Computed values

- CsAgF2 [P4/mmm]: PBE energy of formation -1.6 eV per atom
- ZnInGaO4 [R3m]: PBE energy of formation -1.6 eV per atom
- Al4TeSe2S [P3m1]: r2SCAN (remark: doubtful: it includes the strain energy of another functional's geometry) energy of formation -0.7 eV per atom
- HfSnSiGeTe8, free-standing 2D crystal: PET-OMat-S (machine-learned potential) energy of formation -0.3 eV per atom
- CdZn2Se3 [Cm], Cm ordering: PBE energy of formation -0.7 eV per atom
- LiBiO3 [R-3c]: PBE energy of formation -1.2 eV per atom
- GeScSbSe4 [I-4m2]: r2SCAN (remark: doubtful: it includes the strain energy of another functional's geometry) energy of formation -0.7 eV per atom
- In8Se7S [P3m1]: PBE+D3(BJ) energy of formation -0.5 eV per atom
- NiGe2 [Cmce]: LDA (remark: doubtful: it includes the strain energy of another functional's geometry) energy of formation -0.2 eV per atom
- CaZnAsI [Pmm2]: MACE-MPA-0 (machine-learned potential) energy of formation -0.8 eV per atom
- Mn3PtNi8 [C2/m]: PBE (remark: doubtful: it includes the strain energy of another functional's geometry) energy of formation -0.1 eV per atom
- Au4InGe [R3]: PET-OMAD-S (machine-learned potential) energy of formation 0.0 eV per atom
- Li2Mg2CO [R3m]: PBEsol energy of formation -0.6 eV per atom
- TlV3O8 [P21/m]: PBE+U energy of formation -2.2 eV per atom
- ScCu2InO4 [C2/m]: r2SCAN (remark: doubtful: it includes the strain energy of another functional's geometry) energy of formation -2.0 eV per atom
- FeGeSi [Ima2]: PET-OMat-S (machine-learned potential) energy of formation -0.1 eV per atom
- Ga8N5P3 [P3m1]: r2SCAN+D3(BJ) energy of formation 0.0 eV per atom
- TaMn2 [P63/mmc]: PBEsol energy of formation -0.3 eV per atom [lab value: formation enthalpy = -43.51 kJ/mol (C14 Laves, MgZn2-type, high-temperature direct synthesis calorimetry)]
- Zr3Se2S4 [P-1]: WC (remark: doubtful: it includes the strain energy of another functional's geometry) energy of formation -1.6 eV per atom
- MoRe3 [P-6m2]: PBE energy of formation 0.1 eV per atom
- InGa5Sc2N8 [P-42m]: PBE (remark: doubtful: it includes the strain energy of another functional's geometry) energy of formation -0.8 eV per atom
- Lu2PdGa8 [P4/mmm]: BLYP energy of formation -0.4 eV per atom
- BiSbS3 [Cm]: PBEsol+D3(BJ) (remark: doubtful: it includes the strain energy of another functional's geometry) energy of formation -0.4 eV per atom
- LuTaCl8 [P2]: PBEsol (remark: doubtful: it includes the strain energy of another functional's geometry) energy of formation -1.8 eV per atom
- AsTaSe4 [Cmmm]: MACE-MPA-0 (machine-learned potential) energy of formation -0.3 eV per atom
- Mg4Zn3O7 [R-3m], R-3m order with 14% unlike pairs: vdW-DF2 (remark: doubtful: it includes the strain energy of another functional's geometry) energy of formation -2.5 eV per atom
- In2GaP3 [Cm], Cm ordering: WC (remark: doubtful: it includes the strain energy of another functional's geometry) energy of formation -0.3 eV per atom
- Ba2OsAlO6 [Fm-3m]: MACE-MPA-0 (machine-learned potential) (remark: not the ground state) energy of formation -2.4 eV per atom
- PbMg4SeTe4 [R3m]: r2SCAN energy of formation -1.0 eV per atom
- In3GaAsBi3 [Pmm2]: PBEsol energy of formation 0.0 eV per atom
- AgNa7O4 [R-3m]: WC energy of formation -1.0 eV per atom
- Cr3NiSb4 [P-3m1]: LAK (remark: doubtful: it includes the strain energy of another functional's geometry) energy of formation 0.0 eV per atom